First-principles data

Q: What does r²SCAN+rVV10 (on a learned potential's structures, which DFT didn't relax again where its forces were small, with any size correction from that potential's own relaxations) give for Ga2MoO6 [P42/mnm] (ion: O, by: vacancy, directions: 1)?
A: The migration barrier for O by vacancies along the easiest path is 0.93 eV.

Task: estimate the r²SCAN result for Ga20O48Sc11Tc [F222].
Answer: volume 10.7 Å³ per atom

Task: estimate the r²SCAN result for a (100)-oriented C4Ta3Zr surface [I4/mmm].
Answer: adsorption energy of H by r2SCAN 0.01 eV, adsorption energy of N by r2SCAN -0.09 eV and adsorption energy of H less that of N by r2SCAN 0.093 eV

Q: What does r²SCAN give for CsK3Li12Si4O16 [I4/m]?
A: The energy of formation is -2.48 eV per atom.

Q: What does r²SCAN+rVV10 give for L12 LaSn3?
A: The energy of formation is -0.61 eV per atom.
Experiment gives it a formation enthalpy of -243 kJ/mol (give or take 0.021, by direct calorimetry).

Q: What does r²SCAN+rVV10 give for AgIn2SbTe2 [Cm]?
A: The volume is 34.0 Å³ per atom.

Task: estimate the r²SCAN+rVV10 result for Zr2PdGe [P21/m].
Answer: shear modulus 50 GPa and Young's modulus 135 GPa

Q: What does r²SCAN+D4 give for NbSe2Ta3 [P4mm]?
A: The exfoliation energy is 25.9 meV/Å² and the exfoliation energy without the dispersion term is 9.31 meV/Å².

Q: What does r²SCAN give for MnBe2 [P63/mmc]?
A: The calculated band gap is 0.00 eV.

Task: estimate the r²SCAN result for the (10-1) surface of Sr2GdMoO6 [P21/c] (remark: perhaps lowered by a distortion).
Answer: surface energy 1.03 J/m²

Task: estimate the r²SCAN result for MgPd8Sb2 [Immm] (remark: +1.44 eV on another face).
Answer: adsorption energy of O by r2SCAN 0.80 eV

Q: What does r²SCAN+rVV10 give for F7OPSn [Pbca]?
A: The density is 3.44 g/cm³, the energy above competing phases is 47 meV/atom and the cohesive energy is 4.25 eV/atom.

Q: What does r²SCAN give for a (20-21)-oriented Ga2Ir3Y surface [P6/mmm]?
A: The adsorption energy of whole H2O in r2SCAN is -1.16 eV.

Q: What does r²SCAN+rVV10 give for CrLuMgS4 [Imma] (remark: with most of the surface rearranged)?
A: The elongation of the equilibrium shape is 1.09, the flatness of the equilibrium shape is 1.027, the share of the equilibrium shape on its main form of face is 59 %, the mean surface energy of the equilibrium shape is 0.78 J/m², the formation energy of a 5 nm particle is -1.515 eV per atom and the sphericity of the equilibrium shape is 0.86.

Task: estimate the r²SCANh result for Ag8As7InSe16 [P-1] (NM calculation).
Answer: energy of formation -0.15 eV per atom

Task: estimate the r²SCAN+rVV10 result for BReTi [Cmcm].
Answer: bulk modulus 292 GPa

Task: estimate the r²SCAN result for Pt5GaSi [P4/mmm].
Answer: elongation of the equilibrium shape 1, flatness of the equilibrium shape 1.06, mean surface energy of the equilibrium shape 1.74 J/m², formation energy of a 5 nm particle -0.379 eV per atom and sphericity of the equilibrium shape 0.97

Task: estimate the r²SCAN result for YCo6P4 [P-6m2].
Answer: volume 11.7 Å³ per atom

Task: estimate the HSE06+TS result for Nb3Se2 [I4/mmm] (scheme: MBD-FI, parts: layers).
Answer: exfoliation energy in HSE06+TS 72.7 meV/Å²

Q: What does r²SCAN give for the (310) surface of Mn4FeGe [Cm] (slab: large)?
A: The adsorption energy of H by r2SCAN is -0.84 eV, the adsorption energy of Cl by r2SCAN is -1.90 eV and the adsorption energy of H less that of Cl by r2SCAN is 1.06 eV.

Q: What does G0W0@r²SCAN, before the exciton give for ScInS3 [I41/amd]?
A: The calculated band gap by G0W0, before the exciton is 2.83 eV.

Q: What does r²SCAN+rVV10 give for GaHgSbTe [Pmm2]?
A: The mean surface energy of the equilibrium shape is 0.39 J/m², the share of the equilibrium shape on its main form of face is 56 %, the flatness of the equilibrium shape is 1.01, the elongation of the equilibrium shape is 1.12, the sphericity of the equilibrium shape is 0.93 and the formation energy of a 5 nm particle is -0.043 eV per atom.

Task: estimate the RPA, on RPBE's structures result for a (010)-oriented MgPRu2 surface [Cmcm] (sites: 1).
Answer: adsorption energy of H2O in the RPA -0.72 eV, adsorption energy of NH3 in the RPA -0.75 eV and adsorption energy of H2O less that of NH3 in the RPA 0.03 eV

Task: estimate the r²SCAN result for Ac7Rh5 [C2/m].
Answer: energy of formation -0.66 eV per atom

Task: estimate the r²SCAN+rVV10 result for Li2PRbS4 [I-42m].
Answer: volume 22.1 Å³ per atom

Q: What does HSE06 give for Tl3LaO6 [Ia-3]?
A: The calculated band gap is 1.32 eV.

Q: What does r²SCAN+rVV10 give for Cs4ZrTe4 [P42/nmc]?
A: The elongation of the equilibrium shape is 2, the flatness of the equilibrium shape is 1, the share of the equilibrium shape on its main form of face is 72 %, the mean surface energy of the equilibrium shape is 0.18 J/m² and the formation energy of a 5 nm particle is -1.200 eV per atom.

Q: What does HSE06 give for Ba4Sb4Ti [P-43n]?
A: The calculated band gap is 1.45 eV.

Task: estimate the r²SCAN+U+rVV10 result for a (101)-oriented CuO8P2V surface [P-1].
Answer: surface energy 1.03 J/m²

Q: What does r²SCAN+rVV10 give for Cu4K2Se9Y4 [C2/m]?
A: The bulk modulus is 53 GPa.

Q: What does r²SCAN give for Cu24IrMo4Se32Ti3 [Cm]?
A: The volume is 22.2 Å³ per atom.

Task: estimate the r²SCAN result for V2O3 [C2/c].
Answer: volume 9.9 Å³ per atom
In the lab, it shows a volume of 10.01 Å³/atom (diffraction).